We ran MACE-MPA-0 (machine-learned potential) on CaAl2C2 (space group P2/m) and found that its mean atomic volume is 14.7 A^3/atom.
When Ge3O8Sn (space group #65) (-4.5% [001] uniaxial strain) is calculated with r2SCAN+D3(BJ), the mean atomic volume is 9.9 A^3/atom.
We ran PBEsol on C3Mo2Nb2Ta2 (space group #12) ((001) biaxial strain, ε = -1.5%) and found that its mean atomic volume is 12.9 A^3/atom.
We ran PET-OMat-S (machine-learned potential) on NNb2Si (space group #123) and found that its mean atomic volume is 14.2 A^3/atom.
We ran PET-MAD-S 1.6 (machine-learned potential) on Ta2V3CN4 (space group I4/mmm) and found that its mean atomic volume is 9.6 A^3/atom.
We ran SevenNet-0 (machine-learned potential) on FeLaS3 (space group #221) and found that its mean atomic volume is 18.4 A^3/atom.
We ran CHGNet 0.3.0+D3(BJ) (machine-learned potential) on W2MoS6 (space group Cm) (-1.2% biaxial strain in the (001) plane) and found that its mean atomic volume is 17.3 A^3/atom.
When AlAsGaSb (space group #160) ((0001) biaxial strain, ε = -1.5%) is calculated with PBEsol, the mean atomic volume is 25.1 A^3/atom.
We ran LAK on NaO6SrTa2 (space group #65) ((001) biaxial strain, ε = -2%) and found that its mean atomic volume is 12.5 A^3/atom.
When α-GeSe (space group #62) is calculated with rev-vdW-DF2, the mean atomic volume is 23.6 A^3/atom. Experiment gives it a volume of 22.57 Å³/atom (diffraction).
We ran MACE-MPA-0+D3(BJ) (machine-learned potential) on NaSbO3 (space group R3c) and found that its mean atomic volume is 11.6 A^3/atom. When NaSbO3 (R-3) is measured, the volume is 12.92 Å³/atom (diffraction).
When Ag2Ni3Sn2 (space group #12) (-1.5% [010] uniaxial strain) is calculated with PBE, the mean atomic volume is 17.6 A^3/atom.
When NbO8Ti2W (space group #10) is calculated with PBEsol, the mean atomic volume is 10.9 A^3/atom.
When AuLiTe4 (space group #13) is calculated with PBEsol, the mean atomic volume is 27.4 A^3/atom.
We ran PET-OMat-S+D3(BJ) (machine-learned potential) on Na2SnTeO6 (space group R-3) and found that its mean atomic volume is 11.8 A^3/atom. As measured, Na2SnTeO6 (P21/c) has a volume of 11.35 Å³/atom (diffraction).
We ran PBE+D3(BJ) on AsGaIn2N2 (space group #156) and found that its mean atomic volume is 18.1 A^3/atom.
When MoReS4 (space group #187) is calculated with rev-vdW-DF2, the mean atomic volume is 17.6 A^3/atom.
We ran PET-MAD-S 1.6 (machine-learned potential) on ScTe (space group #194) (+3% [0001] uniaxial strain) and found that its mean atomic volume is 25.5 A^3/atom. When unstrained ScTe (P63/mmc) is measured, the volume is 24.71 Å³/atom (293 K, diffraction).
We ran PBE+D3(BJ) on Pt3Se10Zr2 (space group #164) and found that its mean atomic volume is 21.7 A^3/atom.
When Fe3Mn (space group #65) is calculated with PBE (remark: doubtful), the mean atomic volume is 10.4 A^3/atom.
We ran PBE on AlGaO3 (space group #167) and found that its mean atomic volume is 9.6 A^3/atom.
We ran PBE on LuO6Y3 (space group #8) and found that its mean atomic volume is 13.5 A^3/atom.
When Cl4Ti (space group #13) ((001) biaxial strain, ε = -0.8%) is calculated with rev-vdW-DF2, the mean atomic volume is 24.4 A^3/atom. In the lab, unstrained Cl4Ti (P21/c) shows a volume of 29.62 Å³/atom (150 K, diffraction).
When wurtzite BP is calculated with PBEsol, the mean atomic volume is 11.5 A^3/atom. In the lab, BP (F-43m) shows a volume of 11.77 Å³/atom (diffraction).